Simulation summary

[r2SCAN] Cd2HgS3 (P3m1), In_Cd center (site 2 of 2), 25% In substitution: unit-cell edge length a = 4.223 Å, unit-cell edge length c = 10.26 Å, mean dopant-site bond length (CN = 4) = 2.595 Å, ΔV/V (per-atom volumes) = 2.804 %
[LDA] Y3Cu4Zn2 (C2/m), (110) surface plane, 11.6 Å thick layer: density of electronic states g(E) within roughly 0.2 eV on either side of the Fermi level = 0.759 states/eV per atom
[PBEsol+D3(BJ)-ATM] NaRaIrH6 (F-43m), O_i^{×} center, 36-atom supercell, referenced to the pure elements (remark: doubtful): defect formation enthalpy ΔH_f = 1.96 eV
[LDA] Hf3RuPd2 (P4/mmm), (110) surface plane, 9.0 Å thick layer: electron work function = 3.89 eV
[r2SCAN] FrInO2 (I-42d), V_In^{×} center, 32-atom supercell: total magnetic moment per cell = 3 μB, maximum local spin moment = 0.660 μB
[PBEsol] K2ScTlCl6 (R3), Sr substituting for K (site 1 of 2), 1 in 8: substitution energy E_sub = -0.19 eV
[PET-OMAD-S+D3(BJ) (machine-learned potential)] Ga2Al2NP3 (Cm): G_VRH = 51.23 GPa, aggregate Young's modulus Y (VRH) = 131.8 GPa, isotropic Poisson ratio (VRH) = 0.287, empirical Vickers hardness estimate = 7.736 GPa, polycrystalline longitudinal sound velocity = 6.817 km s⁻¹, shear sound speed (polycrystalline) = 3.729 km s⁻¹
[PET-OMat-S (machine-learned potential)] Bi3PS3 (P2_1/m): formation energy per atom = -0.18 eV per atom
[DD-RSH-CAM] ScHfTaO6 (P4_2nm), V_Sc^{×} center, 36-atom supercell (remark: doubtful): calculated max. energy gap near E_F = 2.705 eV
[BEEF-vdW] Ti2NiAu (P4mm), (110) surface plane, 11.1 Å thick layer: density of electronic states g(E) within roughly 0.2 eV on either side of the Fermi level = 0.797 states/eV per atom
[HSE06] MnTeMoO6, Cl_O center (3-fold site) in a sheet, 1 out of 24 (remark: not the ground state; doubtful): ionization potential (IP) = 6.21 eV
[PET-OMAD-S (machine-learned potential)] K2PbSeTe (P21/m): volume per atom = 40.2 Å3/atom
[r²SCAN+SOC] CaRh2Ge2 (I4/mmm): density of electronic states g(E) within roughly 0.4 eV on either side of the Fermi level = 0.331 states/eV per atom
[AM05] Sr4Al2Ge2AsP (Pm) (remark: doubtful: it includes the strain energy of another functional's geometry): formation energy referenced to the P21/m phases of Sr2AlGeP and Sr2AlGeAs = 0.486 meV/atom
[r²SCAN+rVV10] Ni2HfGe2 (P4/nmm): density of electronic states g(E) within roughly 0.2 eV on either side of the Fermi level = 0.417 states/eV per atom
[PBEsol] L10 TaIr, V_Ta^{×} center, tantalum-rich, 32 atoms/cell: defect formation enthalpy ΔH_f = 2.82 eV
[PET-OMat-S (machine-learned potential)] FeAsP (P2/m): volume per atom = 14.0 Å3/atom
[LDA] Si3CSn2 (Cm), (010) surface, 7.7 Å film: density of electronic states g(E) within roughly 0.2 eV on either side of the Fermi level = 0.457 states/eV per atom
[mBEEF] W2Al5 (P4/mbm), neutral W vacancy, 42-atom cell: density of electronic states g(E) within roughly 0.4 eV on either side of the Fermi level = 0.411 states/eV per atom
[WC] CrMnAl2, thin (110)-oriented layer, about 10 Å thick, with cadmium in place of the outermost aluminum: electron work function = 4.30 eV
[PBEsol] Ca2MgAl3 (R-3m), Sn_Al center, 1 out of 24: density of electronic states g(E) within roughly 0.4 eV on either side of the Fermi level = 0.557 states/eV per atom
[PBEsol+DMFT] Co4InO8 (F-43m), (001) surface plane, 8.1 Å thick layer: calculated E_g = 0.00 eV
[HSE06] cubic antiperovskite Ca3GeO (Pm-3m): calculated E_g = 0.51 eV; vs experiment: Ca3GeO (Imma): optical gap = 0.8 eV (from a Tauc plot for a direct gap, at room temperature, by diffuse reflectance, on a pressed powder)
[PBEsol] WSb2S (C2/m), (010) surface plane, 7.9 Å thick layer: electron work function = 4.33 eV